Simulation summary

Q: What does HSE give for a two-dimensional structure of Ga2SeS (remark: doubtful)?
A: The electron affinity is 3.50 eV.

Task: estimate the PBE0@PBE result for a sheet of orthorhombic GeS in Pnma (2 layers).
Answer: electron affinity 2.84 eV
Experimentally, GeS (Pnma) has an electron affinity of 4.11 eV (photoemission ionisation energy minus band gap).

Q: What does PBEsol+D3(BJ) give for a two-dimensional structure of InGaS2 in #164 (3-layer-thick film) (remark: doubtful)?
A: The electron affinity is 4.67 eV.

Q: What does GGA-PBE give for a two-dimensional structure of 3R-MoSSe (2-layer-thick film) (remark: doubtful)?
A: The electron affinity is 3.51 eV.

Task: estimate the LDA result for the (010) surface of CdHgZnTe3 in Imm2 (6.7 Å film).
Answer: electron affinity 3.97 eV

Q: What does GGA-PBEsol give for the GeSiCSn (11-20) surface in #160 (slab thickness = 7.4 Å)?
A: The electron affinity is 4.42 eV.

Task: estimate the GGA-PBE result for the (110) surface of ScInN2 in P4/mmm (4.6 Å film).
Answer: electron affinity 3.71 eV

Q: What does RPBE give for the R-Nb2O5 (100) surface (slab thickness = 12.9 Å)?
A: The electron affinity is 4.24 eV.
In the lab, Nb2O5 (phase not stated) shows an electron affinity of 4.25 eV.